DFT results

Crystal & Symmetry & expt. & Method & Bulk modulus [GPa] \\
\hline
LaMgGa & P-62m, no. 189 & - & r2SCAN+rVV10 & 54 \\
CuHgSeI & Pbam, no. 55 & - & r2SCAN+rVV10 & 36 \\
Y3InTe2 & C2/m & - & r2SCAN+rVV10 & 58 \\
LuBiO2 & R-3m & - & DFT (r2SCAN) & 121 \\
SrLa$_{8}$Co$_{4}$ & I4/m, no. 87 & - & DFT (r2SCAN) & 29 \\
Ba2SrUO6 & P21/c & - & DFT (r2SCAN) & 98 \\
T2-V$_{5}$SiB$_{2}$ & - & - & DFT (r2SCAN) & 240 \\
HfB$_{2}$O$_{5}$ & P2$_{1}$/c, no. 14 & bulk modulus = 223 GPa (single crystal, synchrotron single-crystal X-ray diffraction in a diamond anvil cell) & DFT (r2SCAN) & 240 \\
Ag$_{2}$Au$_{2}$In & C2/c, no. 15 & - & DFT (r2SCAN) & 109 \\
SnGe$_{2}$O$_{6}$ & C2/c, no. 15 & - & r2SCAN+rVV10 & 69 \\
Zr$_{9}$Co$_{7}$In$_{14}$ & Fm-3m, no. 225 & - & DFT (r2SCAN) & 107 \\
Fe5Co4Ge & R-3m & - & DFT (r2SCAN) & 207 \\